NaWO3 (Pm-3m): calculated and measured properties

### Volume
| source | value | notes |
|---|---|---|
| experiment | 11.41 Å³/atom | diffraction |
| experiment | 11.50 Å³/atom | diffraction |
| the RPA on the volume (on PBEsol's orbitals) | 11.69 Å³/atom | calculated |
| DFT-r2SCAN | 11.65 Å³/atom | calculated |
| r2SCAN+D3(BJ) | 11.58 Å³/atom | calculated |
| DFT-PBEsol | 11.64 Å³/atom | calculated |
| PET-MAD-S 1.6 (machine-learned potential) | 11.69 Å³/atom | calculated |
| DFT-PBE | 12.01 Å³/atom | calculated |
| SevenNet-l3i5 (machine-learned potential) | 12.55 Å³/atom | calculated |
| optB86b-vdW | 11.86 Å³/atom | calculated |
| r2SCAN+U | 11.73 Å³/atom | calculated |
| PW91 | 12 Å³/atom | calculated |
| CHGNet 0.3.0 (machine-learned potential) | 12.55 Å³/atom | calculated |
| DFT (LDA) | 11.28 Å³/atom | calculated |
| r2SCAN+rVV10 | 11.58 Å³/atom | calculated |
| MACE-MPA-0 (machine-learned potential) | 12.55 Å³/atom | calculated |

### Lattice constant a
| source | value | notes |
|---|---|---|
| experiment | 3.84 Å | E2_1 (perovskite type) |
| experiment | 3.83 Å | perovskite |
| experiment | 3.862 Å | perovskite |
| experiment | 3.86 Å | perovskite |
| DFT-r2SCAN | 3.877 Å | calculated |
| DFT-PBEsol | 3.872 Å | calculated |
| DFT (LDA) | 3.835 Å | calculated |